First-principles data

## ordered Pb<sub>4</sub>CdS<sub>2.5</sub>Te<sub>2.5</sub> [Cm, monoclinic], under uniaxial strain of -1% in the [100] direction
HSE06@PBE results
calculated VBM–CBM gap: 1.15 eV

## Ga<sub>2</sub>AlN<sub>3</sub> [R3, rhombohedral], (0001) biaxial strain, ε = +2.4%
optB88-vdW results
calculated VBM–CBM gap: 2.12 eV
experiment: Ga2AlN3 (alloy, P63mc): band gap = 4.09 eV (film, photoluminescence peak)

## PbSnI<sub>6</sub> [R3, rhombohedral]
PET-OMat-S+D3(BJ) (machine-learned potential) results
C44: 5.69 GPa
Poisson's ratio (Hill): 0.287

## γ-trisilicon tetranitride, 3 GPa
GGA-PBEsol results
lowest ω<sub>opt</sub>(Γ) (< 0 if imaginary): 311.9 cm⁻¹
relative permittivity ε<sub>r</sub> (electronic contribution, averaged over directions): 5.273
experiment: Si3N4 (amorphous) at ambient pressure: electronic permittivity = 3.8